Ag5Se (space group P-62m, hexagonal), P_Se center, site fraction 1/6 by r²SCAN → unit-cell edge length a 5.106 Å, unit-cell edge length c 4.750 Å, average of the 12 shortest interatomic distances from the doping site 2.897 Å, relative change in mean atomic volume -1.081 %
ZrPdAs (space group P31m), Hf substituting for Zr, 1 in 9 by r²SCAN → unit-cell edge length a 6.728 Å, unit-cell edge length c 3.963 Å, average of the 11 shortest interatomic distances from the doping site 2.940 Å, relative change in mean atomic volume -0.172 %
La2Pd4InAl (space group P-3m1), Sn substituting for In, 1 in 4 by r²SCAN → unit-cell edge length a 4.547 Å, unit-cell edge length c 9.609 Å, average of the 6 shortest interatomic distances from the doping site 2.727 Å, relative change in mean atomic volume 0.173 %
Pb4SSe3 (space group Pmm2) by r2SCAN+rVV10 → unit-cell edge length a 4.302 Å, b 8.606 Å, unit-cell edge length c 6.120 Å
InAlBi2 (space group I-42d, tetragonal) by r²SCAN → unit-cell edge length a 6.562 Å, unit-cell edge length c 13.09 Å, density 6.598 g/cm³, average distance from each atom to its closest neighbor 2.802 Å, minimum nearest-neighbour distance 2.762 Å
Ba2LaPd4Sn3 (space group C222, orthorhombic), Ca_Ba center, site fraction 1/6 by r²SCAN → unit-cell edge length a 6.780 Å, b 6.792 Å, unit-cell edge length c 11.11 Å, average of the 17 shortest interatomic distances from the doping site 3.632 Å, relative change in mean atomic volume -1.085 %
HfGeO4 (space group I41/a), Sr substituting for Hf, 1 in 4 by r²SCAN → unit-cell edge length a 4.921 Å, unit-cell edge length c 10.87 Å, average of the 8 shortest interatomic distances from the doping site 2.452 Å, relative change in mean atomic volume 6.155 %
AgIn4AlTe8 (space group P-42m, tetragonal) by r²SCAN → unit-cell edge length a 6.278 Å, unit-cell edge length c 12.55 Å
La2Y2Lu2O9 (space group P-3m1), Sc substituting for Y, 1 in 6 by HSE → unit-cell edge length a 3.714 Å, unit-cell edge length c 17.77 Å, average of the 7 shortest interatomic distances from the doping site 2.413 Å, relative change in mean atomic volume -0.254 %
Mg4As3 (space group I-43d, cubic) by r²SCAN → unit-cell edge length a 8.155 Å
Cs2AgAs (space group Cmcm, orthorhombic) by HSE → unit-cell edge length a 11.20 Å, b 8.257 Å, unit-cell edge length c 6.527 Å, density 4.937 g/cm³, average distance from each atom to its closest neighbor 3.163 Å, mean bond length at the Ag site for 2-fold coordination 2.549 Å
copper(II) aluminate (space group I41/amd, tetragonal), Zn_Cu center, site fraction 1/4 by GGA-PBEsol → unit-cell edge length a 5.717 Å, unit-cell edge length c 8.078 Å, average of the 4 shortest interatomic distances from the doping site 1.944 Å, relative change in mean atomic volume 0.141 %
BaAuIn2Ge (space group I4mm, tetragonal), Mg_In center, site fraction 1/10 by r²SCAN → unit-cell edge length a 4.675 Å, unit-cell edge length c 11.80 Å, average of the 4 shortest interatomic distances from the doping site 2.835 Å, relative change in mean atomic volume -0.715 %
Y2Pd3PtGe4 (space group C222, orthorhombic), Cd_Pd center (5-fold site), site fraction 1/9 by r²SCAN → unit-cell edge length a 5.985 Å, b 6.002 Å, unit-cell edge length c 10.39 Å, average of the 5 shortest interatomic distances from the doping site 2.659 Å, relative change in mean atomic volume 1.950 %
RuAsO4 (space group I41md, tetragonal) by r²SCAN → unit-cell edge length a 6.345 Å, unit-cell edge length c 6.014 Å
VFeIrPt (space group Pmmm, orthorhombic), Os_Fe center, site fraction 1/8 by r²SCAN (remark: doubtful) → unit-cell edge length a 3.727 Å, b 3.822 Å, unit-cell edge length c 3.880 Å, average of the 12 shortest interatomic distances from the doping site 2.695 Å, relative change in mean atomic volume 0.460 %
Fr5AgSb2 (space group R-3m), As substituting for Sb, 1 in 8 by r²SCAN → unit-cell edge length a 6.603 Å, unit-cell edge length c 30.67 Å, mean shortest interatomic distance from the doping site 2.514 Å, relative change in mean atomic volume -1.456 %
MgCd2ZnO4 (space group Cm, monoclinic), N_O center (site 6 of 8), 12.5% N-doped by r²SCAN → unit-cell edge length a 12.54 Å, b 3.445 Å, unit-cell edge length c 11.96 Å, average of the 4 shortest interatomic distances from the doping site 2.093 Å, relative change in mean atomic volume 0.615 %
Heusler Rh2NiSn by GGA-PBEsol → unit-cell edge length a 6.107 Å [measured: a = 6.136 Å (diffraction)]
Ti3Nb3Ge4 (space group C2, monoclinic), Sb_Ge center (site 2 of 3), site fraction 1/12 by r²SCAN → unit-cell edge length a 9.662 Å, b 9.722 Å, unit-cell edge length c 3.531 Å, average of the 9 shortest interatomic distances from the doping site 2.746 Å, relative change in mean atomic volume 1.708 %
Hf3IrAl3Si2 (space group P31m, trigonal) by r²SCAN → unit-cell edge length a 6.563 Å, unit-cell edge length c 3.971 Å
BaCuZn2 (space group R3m, rhombohedral) by r²SCAN → unit-cell edge length a 4.345 Å, unit-cell edge length c 17.27 Å, density 5.852 g/cm³, average distance from each atom to its closest neighbor 2.701 Å, minimum nearest-neighbour distance 2.518 Å
CaLa3Te4 (space group P63/mmc, hexagonal), Se_Te center (next to 3 Ca and 3 La), 3.12% Se-doped by r²SCAN → unit-cell edge length a 4.517 Å, unit-cell edge length c 30.69 Å, average of the 6 shortest interatomic distances from the doping site 3.134 Å, relative change in mean atomic volume -0.521 %
Ti4InN2S (space group P-6m2, hexagonal), Tl_In center, site fraction 1/4 by r²SCAN → unit-cell edge length a 3.139 Å, unit-cell edge length c 12.45 Å, average of the 12 shortest interatomic distances from the doping site 3.069 Å, relative change in mean atomic volume 0.275 %